Computed values

rhombohedral potassium zinc arsenide (K4ZnAs2) (No. 166) by r²SCAN+rVV10 → cell volume per atom 36 Å3/atom [experimental value: volume = 36.67 Å³/atom (293 K, diffraction)]
hexagonal As1 Cl1 Hg3 S4 (No. 186) by r²SCAN+D4 → cell volume per atom 24 Å3/atom